ordered PbSe0.5S1.5 (No. 42) was studied in PET-MAD-S 1.6 (machine-learned potential), where its elastic Debye temperature equals 216.4 K. NbIr7 (No. 225) was studied in DFT-LDA, where its density of states within about 0.2 eV of the Fermi level equals 0.810 states/eV per atom. Mn2Fe2PdNi (No. 10) was studied in r2SCAN meta-GGA (remark: doubtful: two programs disagree under PBEsol), where its lattice constant a equals 4.642 Å and its mean distance to the nearest neighbour equals 2.557 Å. ZrNbV4 (No. 216) was studied in r2SCAN meta-GGA, where its density of states within about 0.2 eV of the Fermi level equals 1.815 states/eV per atom. c-boron nitride was studied in rev-vdW-DF2, where its volume equals 6 Å³ per atom. Experiment gives it a volume of 5.91 Å³/atom (diffraction). Within r2SCAN meta-GGA, LiCu6In (No. 187) is found to have a density of 8.090 g/cm³, a mean distance to the nearest neighbour of 2.568 Å, a lattice constant a of 5.284 Å, a lattice constant c of 4.271 Å and a mean distance from the Li site to its 12 nearest neighbours of 2.641 Å. Within r2SCAN meta-GGA, Sr4Bi2O (No. 139) (keeping the Ca4Bi2O lattice) is found to have a mean distance to the nearest neighbour of 2.707 Å and a mean distance from the Sr site to its first shell of neighbours of 2.498 Å. Within HSE06 hybrid DFT, Zr3C2 (No. 164) ((11-20) plane strained biaxially by -0.75%) is found to have a lowest optical phonon at the zone centre (negative if imaginary) of 122.7 cm⁻¹. SrReF6 (No. 148) was studied in LDA+SOC, where its largest spin moment on one atom equals 2.274 μB and its largest orbital moment on one atom, in size equals 0.187 μB. Within PET-MAD-S 1.6 (machine-learned potential), HgZn2SeTe2 (P3m1) is found to have a volume of 29 Å³ per atom. Within r2SCAN meta-GGA, stannite-type Cu2HgGeTe4 is found to have a volume of 29 Å³ per atom. NiAs-type palladium monotelluride ((0001) plane strained biaxially by +0.5%) was studied in r2SCAN meta-GGA, where its lowest optical phonon at the zone centre (negative if imaginary) equals 68.65 cm⁻¹. Pb6S2Te3Se (No. 38) was studied in HSE06 hybrid DFT (remark: doubtful: the cell and its end members may not have kept one structure), where its energy of mixing from Pb3SSe2 and Pb3STe2 in the I4/mmm structure equals 10.29 meV/atom. Ni2CuSn (I4/mmm) was studied in HSE06 hybrid DFT, where its calculated band gap equals 0.0 eV. Within SCAN, Ni5Al3 (No. 65) is found to have a density of states within about 0.2 eV of the Fermi level of 0.465 states/eV per atom. BiSb3O8 (C2) (+3% biaxial strain in the (001) plane, other dimensions held) was studied in DFT (PBEsol), where its energy relative to the unstrained cell equals 18.76 meV/atom and its mean in-plane stress, positive in tension equals 7.175 GPa. Within DFT (PBEsol), ZnHg5S2Te4 (No. 156) is found to have a lowest optical phonon at the zone centre (negative if imaginary) of 14.55 cm⁻¹. Sc6N3S2O (No. 12) was studied in HSE06 hybrid DFT, where its volume equals 13 Å³ per atom. ordered Cd0.8Mg0.2Se0.8Te0.2 (No. 44) was studied in PET-OMat-S (machine-learned potential), where its shear modulus (Hill average) equals 14.67 GPa, its Young's modulus (Hill average) equals 39.44 GPa, its Poisson's ratio (Hill average) equals 0.344, its longitudinal speed of sound in a polycrystal equals 3.522 km/s, its transverse speed of sound in a polycrystal equals 1.717 km/s and its elastic Debye temperature equals 183.6 K. TiFe5 (No. 216) (5 GPa) was studied in CHGNet 0.3.0 (machine-learned potential) (remark: without LO-TO splitting), where its highest zone-center phonon equals 375 cm⁻¹. Within r²SCAN+rVV10, Ga2SbBi (No. 122) is found to have a density of states within about 0.2 eV of the Fermi level of 0.012 states/eV per atom. 1T-Li2NiO2 was studied in CHGNet 0.3.0 (machine-learned potential), where its volume equals 9 Å³ per atom. In the lab, Li2NiO2 (Immm) shows a volume of 9.39 Å³/atom (diffraction). Within r2SCAN meta-GGA, WC-type molybdenum monophosphide is found to have a bulk modulus of 230 GPa. In the lab, it shows a bulk modulus of 213 GPa (WC-type hexagonal, powder, 300 K, high-pressure synchrotron XRD). NaCaAt3 (P63/mmc) was studied in PET-MAD-S 1.6 (machine-learned potential), where its volume equals 48 Å³ per atom. Within r2SCAN meta-GGA, LaScIn2O6 (R-3) is found to have a static dielectric constant of 15. Ga2TaAsO8 (Cmmm) (-2.4% biaxial strain in the (010) plane) was studied in DFT (PBEsol), where its energy relative to the unstrained cell equals 23.45 meV/atom and its mean in-plane stress, positive in tension equals -16.02 GPa. Nb4Pt (No. 69) was studied in r2SCAN meta-GGA, where its volume equals 17 Å³ per atom. Within r2SCAN meta-GGA, Ba2AlSbO6 (No. 225) is found to have a lowest optical phonon at the zone centre (negative if imaginary) of 142.6 cm⁻¹, a mean lattice thermal conductivity at 300 K of 9.120 W/(m K) and a mean lattice thermal conductivity at 300 K with a single isotope of each element of 9.163 W/(m K). LuNa2GaS4 (No. 82) (keeping the LuAg2GaS4 lattice) was studied in DFT (PBEsol), where its lowest optical phonon at the zone centre (negative if imaginary) equals -28.48 cm⁻¹. Within PET-MAD-S 1.6 (machine-learned potential), MgPbBeSnTe4 (No. 10) is found to have a shear modulus (Hill average) of 22.12 GPa, a Young's modulus (Hill average) of 57.30 GPa, a Poisson's ratio (Hill average) of 0.295, a longitudinal speed of sound in a polycrystal of 3.432 km/s, a transverse speed of sound in a polycrystal of 1.850 km/s and an elastic Debye temperature of 202.7 K. CrPb4 (No. 229) was studied in r2SCAN meta-GGA (remark: not the ground state), where its lowest optical phonon at the zone centre (negative if imaginary) equals -28.28 cm⁻¹. Within r²SCAN+rVV10, SnO (tin(II) oxide) (No. 29) (2 GPa) is found to have a lowest optical phonon at the zone centre (negative if imaginary) of 84.46 cm⁻¹.